At the r2SCAN+D3(BJ) level, InGaSb2 in P3m1 shows a volume of 32 A^3/atom.

According to PBEsol, Cr2SeTe in Pmn21 (+0.8% uniaxial strain along [100]) has a maximum distance from Se to its first-shell neighbors of 2.609 Å and an avg. transverse strain ε$_{T}$ of -0.350 %.

According to PBE+D3(BJ), BiAsPI in P3m1 has a mean density of states in a window of roughly ±0.4 eV centred on E$_{F}$ of 0.374 states/eV per atom.

At the PBEsol level, Cs4SnPbCl12 in P4/mmm shows a cell parameter a of 7.329 Å, a unit-cell edge length c of 10.36 Å, a density of 3.828 g/cc and a nearest-neighbor distance averaged over all atoms of 2.752 Å.

At the PBE level, ordered Al$_{0.75}$In$_{0.25}$As in P$\bar{4}$3m (under uniaxial strain of -0.5% in the [110] direction) shows a volume of 25 A^3/atom.

According to PBE+D3(BJ), WSSe in P$\bar{6}$m2 has a stiffness matrix element C33 of 66.96 GPa, a stiffness matrix element C44 of 22.62 GPa and a VRH Poisson's ratio of 0.193.

According to WC, CsTlF$_{3}$ in Fm$\bar{3}$m (+2% equibiaxial strain in (001)) has a calculated E$_{g}$^dir of 2.380 eV.

According to HSE03, AlB7P8 in Pmm2 has a calculated E$_{g}$^dir of 0.987 eV.

At the PET-OMat-S+D3(BJ) (machine-learned potential) level, Sn2S3Se in P3m1 (at 1 GPa) shows a volume of 23 A^3/atom.

According to r2SCAN+D3(BJ), orthorhombic MgGeN2 in Pna21 has a volume of 12 A^3/atom.

According to PBEsol, C14 SrMg$_{2}$ in P6$_{3}$/mmc has a mean density of states in a window of roughly ±0.4 eV centred on E$_{F}$ of 0.738 states/eV per atom.

According to r2SCAN, Ta$_{2}$NbW$_{3}$ in Cmmm (+1% equibiaxial strain in (001)) has a maximum distance from Ta to its first-shell neighbors of 2.836 Å and a strain perpendicular to the (001) plane of -1.034 %.

According to PW91, hcp palladium in P6$_{3}$/mmc (remark: doubtful) has a structural energy difference ΔE relative to the fcc phase of 28.63 meV atom⁻¹.

According to LDA, LiPtGa$_{2}$ in Fm$\bar{3}$m has a volume of 14 A^3/atom. In the lab, it shows a volume of 13.87 Å³/atom (diffraction).

At the PET-OMat-S (machine-learned potential) level, Ge$_{2}$SnN$_{4}$ in Pm (remark: without LO-TO splitting) shows a highest optical phonon frequency at Γ of 844 cm-1.

At the PBE0 level, HfSn3O8 in P-42m shows a calculated E$_{gap}$ of 4.1 eV.

According to PBEsol, CuIn in R$\bar{3}$m has a volume of 17 A^3/atom.

At the PBE level, Pt$_{2}$Bi$_{3}$Sb in P2$_{1}$ shows a calculated E$_{gap}$ of 0.0 eV.

At the LDA level, CuSbBr$_{4}$ in P2/m (remark: doubtful) shows an ε(0) of 32.

At the r2SCAN level, VWN$_{2}$ in Imm2 shows a cell parameter a of 2.818 Å, a b-axis length of 5.503 Å, a unit-cell edge length c of 4.862 Å, a density of 11.58 g/cc, a nearest-neighbor distance averaged over all atoms of 2.118 Å and a minimum distance from N to its nearest neighbors of 2.116 Å.

At the PET-OMat-S (machine-learned potential) level, ordered Zn$_{0.5}$Cd$_{0.25}$Hg$_{0.25}$Te in P$\bar{4}$2m shows a G$_{VRH}$ of 17.02 GPa, a Young's modulus (Voigt–Reuss–Hill average) of 44.40 GPa, a stiffness matrix element C11 of 51.25 GPa, a stiffness matrix element C12 of 30.34 GPa, a stiffness matrix element C13 of 31.36 GPa and a stiffness matrix element C33 of 52.41 GPa.

According to GFN1-xTB (tight binding), ordered W$_{0.5}$Mo$_{0.5}$S$_{1.25}$Se$_{0.75}$ in P3m1 (+1.2% equibiaxial strain in (0001)) (remark: doubtful: it relaxed to a cell whose proportions differ from the given one's by over 8%) has a strain energy of 3.205 meV atom⁻¹ and an average in-plane stress (tensile positive) of 2.305 GPa.

At the PBE level, LuYO$_{3}$ in P3m1 (remark: doubtful) shows a m$_{e}$* of 0.48 m_e.

According to r2SCAN, B2 CoFe has a mean density of states in a window of roughly ±0.2 eV centred on E$_{F}$ of 0.319 states/eV per atom, a mean Fermi velocity ⟨v$_{F}$⟩ of 7.028 10⁵ m/s, a spin polarisation near the Fermi level of -18.71 % and a maximum site-projected spin moment of 3.079 Bohr magnetons. Experimentally, it has an ordered moment of 2.8 μB (for Fe, ordered alloy, approximate, neutron diffraction and magnetization).

At the HSE06 level, an atomically thin sheet of GeP (germanium phosphide) (ε$_{biax}$ = +2.25% in plane) shows an E$_{vac}$ − E$_{CBM}$ of 3.8 eV.

At the r2SCAN level, SrAl$_{2}$TiO$_{6}$ in P4/mmm shows a cell parameter a of 3.665 Å, a unit-cell edge length c of 7.307 Å, a density of 4.830 g/cc and a nearest-neighbor distance averaged over all atoms of 1.960 Å.

At the r2SCAN level, Li4NiHg2Sn in R3m (-0.8% uniaxial strain along [0001]) shows a mean density of states in a window of roughly ±0.2 eV centred on E$_{F}$ of 0.317 states/eV per atom, a strain energy of 0.425 meV atom⁻¹ and an applied uniaxial stress (σ > 0 for tension) of -0.649 GPa.

According to PBE, AlGaMgS$_{4}$ in R3m has a ΔH$_{f}$ of -0.9 eV/atom.

At the r2SCAN level, ZrVN2 in P4/mmm shows a mean density of states in a window of roughly ±0.2 eV centred on E$_{F}$ of 0.433 states/eV per atom, a mean Fermi velocity ⟨v$_{F}$⟩ of 3.851 10⁵ m/s, a spin polarisation near the Fermi level of 55.63 % and a maximum site-projected spin moment of 1.913 Bohr magnetons.

According to LDA, 1T-titanium ditelluride (under uniaxial strain of +1.2% in the [1$\bar{1}$00] direction) has a mean density of states in a window of roughly ±0.2 eV centred on E$_{F}$ of 0.457 states/eV per atom, a mean Fermi velocity ⟨v$_{F}$⟩ of 4.435 10⁵ m/s, a strain energy of 0.938 meV atom⁻¹ and an applied uniaxial stress (σ > 0 for tension) of 0.960 GPa.

At the optB88-vdW level, K2BiCPO7 in P21/m (+3% uniaxial strain along [100]) (remark: doubtful) shows a m$_{e}$* of 1.09 m_e.

At the SevenNet-0+D3(BJ) (machine-learned potential) level, Lu4Ti3O12 in R-3 (-3% biaxial strain in the (0001) plane) shows a strain energy of 23.04 meV atom⁻¹ and an average in-plane stress (tensile positive) of -11.13 GPa.